Simulation summary

- low cristobalite (silicon dioxide): PBEsol volume 12.7 Å³ per atom [expt.: volume = 14.11 Å³/atom (10 K, diffraction)]
- hexagonal TaSiC2 [P6_3mc]: PBE volume 12.4 Å³ per atom
- tetragonal Al4GaP5 [I-4m2]: PBE volume 20.9 Å³ per atom
- monoclinic Bi2Sb2SeTe5 [Pm]: PET-OMat-S+D3(BJ) (machine-learned potential) volume 32.2 Å³ per atom
- Li2PtSb [F-43m]: r2SCAN volume 15.7 Å³ per atom
- monoclinic SiGe5N8 [Pm]: PBE volume 12.4 Å³ per atom
- hexagonal Al3Lu [P6_3/mmc]: MACE-MPA-0 (machine-learned potential) volume 18.7 Å³ per atom
- TeSe2 [C2]: LDA (remark: doubtful: it relaxed to a cell whose proportions differ from the given one's by over 8%) volume 25.7 Å³ per atom
- trigonal CuNiIr [P3m1]: PBE volume 12.8 Å³ per atom
- Ge7C [P-43m]: r2SCAN volume 19.8 Å³ per atom
- trigonal Ge3Si3C2 [P3m1]: PBEsol volume 15.2 Å³ per atom
- trigonal PdNa2C2 [P-3m1]: r2SCAN volume 17.8 Å³ per atom